Calculated properties

With PBE+U, we obtain for V$_{2}$Mn$_{2}$Sr$_{4}$O$_{9}$ in No. 69 an a of 7.662 angstrom, a cell length b of 8.132 angstrom and a c-axis length of 16.09 angstrom.

Calculations on CsRbSr2I6 in P4/mmm (at 1 GPa) with GGA-PBEsol yield an a of 6.211 angstrom, a c-axis length of 12.42 angstrom, a calculated density of 4.003 g cm⁻³, an average distance from each atom to its closest neighbor of 3.361 angstrom, a d$_{min}$(Cs–first shell) of 4.392 angstrom and a maximum first-shell bond length around cesium of 4.406 angstrom.

Calculations on AuNaH$_{2}$O$_{2}$ in No. 6 with GGA-PBEsol (remark: doubtful) yield an a of 3.154 angstrom.

With GGA-PBEsol, we obtain for Si$_{2}$GeO$_{6}$ in No. 21 (remark: doubtful) an a of 5.132 angstrom and an average distance from each atom to its closest neighbor of 1.627 angstrom.

With r²SCAN, we obtain for ordered Si$_{0.5}$Ge$_{0.125}$Sn$_{0.375}$ in No. 35 (+1.6% biaxial strain parallel to (001)) an a of 8.370 angstrom, a cell length b of 8.480 angstrom, a c-axis length of 5.855 angstrom, a calculated density of 4.324 g cm⁻³, an average distance from each atom to its closest neighbor of 2.507 angstrom and a d$_{min}$(Ge–first shell) of 2.474 angstrom.

With GGA-PBEsol, we obtain for SnHfSi$_{2}$O$_{8}$ in No. 119 (+2% biaxial strain parallel to (110)) an a of 6.531 angstrom, a c-axis length of 6.125 angstrom, a calculated density of 6.125 g cm⁻³, an average distance from each atom to its closest neighbor of 1.718 angstrom, a d$_{min}$(Hf–first shell) of 2.093 angstrom and a maximum first-shell bond length around hafnium of 2.273 angstrom.

With GGA-PBEsol, we obtain for TiTaZr$_{2}$Si$_{4}$ in No. 6 (+1% [100] uniaxial strain) an a of 5.190 angstrom, a cell length b of 3.713 angstrom, a c-axis length of 6.674 angstrom, a calculated density of 6.761 g cm⁻³, an average distance from each atom to its closest neighbor of 2.532 angstrom and a d$_{min}$(Zr–first shell) of 2.684 angstrom.

Calculations on BiSbSe$_{3}$ in No. 8 (at p = 1.5 GPa) with PBE+D3(BJ) yield an a of 14.46 angstrom, a cell length b of 3.973 angstrom, a c-axis length of 8.930 angstrom, a calculated density of 7.365 g cm⁻³, an average distance from each atom to its closest neighbor of 2.723 angstrom and a d$_{min}$(Se–first shell) of 2.655 angstrom.

With GGA-PBE, we obtain for Ni$_{5}$PtCoMn in No. 47 (-1.5% biaxial strain parallel to (001)) an a of 3.596 angstrom, a cell length b of 5.011 angstrom, a c-axis length of 5.166 angstrom, a calculated density of 10.75 g cm⁻³, an average distance from each atom to its closest neighbor of 2.495 angstrom and a d$_{min}$(Ni–first shell) of 2.485 angstrom.

With GGA-PBE, we obtain for NiCo$_{3}$Zr$_{6}$Hf$_{2}$ in No. 21 an a of 5.428 angstrom, a cell length b of 8.968 angstrom and a c-axis length of 8.996 angstrom.

With GGA-PBE, we obtain for Zr3Hf2O10 in I4/mmm (at 1.5 GPa) an a of 3.599 angstrom, a c-axis length of 25.45 angstrom, a calculated density of 7.968 g cm⁻³ and an average distance from each atom to its closest neighbor of 2.200 angstrom.

With GGA-PBEsol, we obtain for Ce2Ru3Pt3B4 in P6/mmm (+0.75% uniaxial strain along [0001]) an a of 5.640 angstrom, a c-axis length of 5.865 angstrom, a calculated density of 12.46 g cm⁻³, an average distance from each atom to its closest neighbor of 2.267 angstrom, a d$_{min}$(Ce–first shell) of 2.711 angstrom and a maximum first-shell bond length around cerium of 2.711 angstrom.

Calculations on Nb$_{5}$ZrCN$_{5}$ in No. 99 with GGA-PBEsol yield an a of 3.126 angstrom, a c-axis length of 13.29 angstrom, a calculated density of 8.159 g cm⁻³, an average distance from each atom to its closest neighbor of 2.171 angstrom, a d$_{min}$(C–first shell) of 2.118 angstrom and a maximum first-shell bond length around carbon of 2.210 angstrom.

With PBE+D3(BJ), we obtain for La$_{2}$Na$_{2}$SbCl$_{5}$ in No. 139 (at p = 4 GPa) an a of 5.848 angstrom, a c-axis length of 16.87 angstrom, a calculated density of 3.585 g cm⁻³, an average distance from each atom to its closest neighbor of 2.802 angstrom, a d$_{min}$(Na–first shell) of 2.988 angstrom and a maximum first-shell bond length around sodium of 3.315 angstrom.

As measured, unstrained TiBaO3 (6-layer polytype, P63/mmc) has a = 5.724, c = 13.965 Å. As measured, unstrained TiBaO3 (hexagonal, P63/mmc) has a density of 5.8 g/cm³. Calculations on 6H-TiBaO$_{3}$ (+1% [0001] uniaxial strain) with GGA-PBE yield an a of 5.750 angstrom, a c-axis length of 14.19 angstrom, a calculated density of 5.718 g cm⁻³, an average distance from each atom to its closest neighbor of 2.160 angstrom, a d$_{min}$(O–first shell) of 1.972 angstrom and a maximum first-shell bond length around oxygen of 2.012 angstrom.

Calculations on W3MoSe8 in Imm2 (-1% biaxial strain in the (001) plane) with PBE+D3(BJ) yield an a of 3.248 angstrom, a cell length b of 25.28 angstrom, a c-axis length of 5.697 angstrom, a calculated density of 9.081 g cm⁻³, an average distance from each atom to its closest neighbor of 2.528 angstrom and a d$_{min}$(W–first shell) of 2.528 angstrom.

With GGA-PBEsol, we obtain for TiCuPSb in No. 156 (at p = 2 GPa) an a of 3.462 angstrom, a c-axis length of 6.420 angstrom, a calculated density of 6.584 g cm⁻³, an average distance from each atom to its closest neighbor of 2.459 angstrom and a ⟨d⟩ from the Cu site to its 7 NNs of 2.537 angstrom.

When unstrained GaCuTe2 (I-42d) is measured, a = 5.99 Å (298 K). When unstrained GaCuTe2 (chalcopyrite, I-42d) is measured, the density is 5.87 g/cm³. Calculations on chalcopyrite GaCuTe$_{2}$ in No. 122 (+0.8% biaxial strain parallel to (001)) with GGA-PBE yield an a of 6.145 angstrom, a c-axis length of 12.06 angstrom, a calculated density of 5.665 g cm⁻³, an average distance from each atom to its closest neighbor of 2.623 angstrom, a d$_{min}$(Ga–first shell) of 2.691 angstrom and a maximum first-shell bond length around gallium of 2.691 angstrom.

Calculations on Ir2NiCuAl4 in Cmmm with GGA-PBEsol yield an a of 5.913 angstrom, a cell length b of 11.78 angstrom, a c-axis length of 2.954 angstrom, a calculated density of 9.922 g cm⁻³ and an average distance from each atom to its closest neighbor of 2.528 angstrom.

With PBE+U, we obtain for Fe$_{6}$Mg$_{4}$O$_{13}$ in No. 42 an a of 12.24 angstrom, a cell length b of 12.25 angstrom and a c-axis length of 8.635 angstrom.

With GGA-PBE, we obtain for a 2D form of YLaGeI$_{2}$ an a of 4.370 angstrom, an average distance from each atom to its closest neighbor of 3.089 angstrom, a vertical height h between the lowest and highest atoms of 7.317 angstrom, a d$_{min}$(Y–first shell) of 2.956 angstrom and a maximum first-shell bond length around yttrium of 3.188 angstrom.

With GGA-PBE, we obtain for CdPbSeTe in No. 160 (-1.5% biaxial strain parallel to (0001)) an a of 4.288 angstrom, a c-axis length of 21.60 angstrom, a calculated density of 7.624 g cm⁻³, an average distance from each atom to its closest neighbor of 2.983 angstrom, a d$_{min}$(Se–first shell) of 2.879 angstrom and a maximum first-shell bond length around selenium of 3.120 angstrom.

Measurements on Fe4LaP12 (Im-3) find a = 7.832 Å (filled skutterudite) and a density of 5.08 g/cm³ (X-ray density, X-ray diffraction). With GGA-PBE, we obtain for filled skutterudite Fe$_{4}$LaP$_{12}$ an a of 7.846 angstrom, a calculated density of 5.046 g cm⁻³, an average distance from each atom to its closest neighbor of 2.303 angstrom, a d$_{min}$(P–first shell) of 2.258 angstrom and a maximum first-shell bond length around phosphorus of 2.383 angstrom.

In the lab, Se (P3221) shows a = 4.35, c = 4.96 Å (A8) and a density of 4.81 g/cm³ (hexagonal chains, 298 K). Calculations on trigonal Se with PBE+D3(BJ) yield an a of 4.059 angstrom, a c-axis length of 5.136 angstrom, a calculated density of 5.368 g cm⁻³, an average distance from each atom to its closest neighbor of 2.445 angstrom, a d$_{min}$(Se–first shell) of 2.445 angstrom and a maximum first-shell bond length around selenium of 2.445 angstrom.

Calculations on Ca2CrV2O9 in P21 with PBE+U yield an a of 7.947 angstrom, a cell length b of 5.904 angstrom, a c-axis length of 8.524 angstrom and an angle β between the conventional lattice vectors a and c of 111.1 degrees.

With rev-vdW-DF2, we obtain for ReMo$_{2}$TiTe$_{8}$ in No. 187 (at p = 4 GPa) an a of 3.539 angstrom, a c-axis length of 26.49 angstrom, a calculated density of 8.361 g cm⁻³, an average distance from each atom to its closest neighbor of 2.719 angstrom, a d$_{min}$(Mo–first shell) of 2.722 angstrom and a maximum first-shell bond length around molybdenum of 2.731 angstrom.

Calculations on Ag3Zn3CdSn in Pmm2 with GGA-PBEsol yield an a of 3.098 angstrom, a cell length b of 8.505 angstrom, a c-axis length of 5.414 angstrom, a calculated density of 8.740 g cm⁻³, an average distance from each atom to its closest neighbor of 2.726 angstrom and a d$_{min}$(Sn–first shell) of 3.016 angstrom.

Calculations on ordered Ti$_{5}$Ge$_{2.5}$Si$_{0.5}$ in No. 38 (+3% biaxial strain parallel to (100)) with GGA-PBEsol yield an a of 5.084 angstrom, a cell length b of 13.33 angstrom, a c-axis length of 7.714 angstrom, a calculated density of 5.526 g cm⁻³, an average distance from each atom to its closest neighbor of 2.602 angstrom and a d$_{min}$(Ti–first shell) of 2.531 angstrom.

Calculations on ordered W$_{0.5}$Mo$_{0.5}$S$_{0.75}$Se$_{1.25}$ in No. 156 with PBE+D3(BJ) yield an a of 3.230 angstrom, a c-axis length of 24.99 angstrom, a calculated density of 7.727 g cm⁻³, an average distance from each atom to its closest neighbor of 2.469 angstrom, a d$_{min}$(W–first shell) of 2.415 angstrom and a maximum first-shell bond length around tungsten of 2.535 angstrom.

Calculations on Pb$_{4}$Fe$_{3}$Gd$_{3}$ in No. 220 with PBE+U yield an a of 9.934 angstrom.

With PBE+U, we obtain for MnCr$_{5}$O$_{12}$ in No. 5 an a of 10.03 angstrom, a cell length b of 9.240 angstrom, a c-axis length of 5.612 angstrom and an angle β between the conventional lattice vectors a and c of 110.8 degrees.

With GGA-PBE, we obtain for ordered Hf$_{0.5}$Zr$_{0.25}$Ti$_{0.25}$O$_{2}$ in No. 111 (-1.5% biaxial strain parallel to (001)) an a of 5.003 angstrom, a c-axis length of 5.158 angstrom, a calculated density of 8.027 g cm⁻³, an average distance from each atom to its closest neighbor of 1.990 angstrom, a d$_{min}$(O–first shell) of 1.866 angstrom and a maximum first-shell bond length around oxygen of 2.155 angstrom.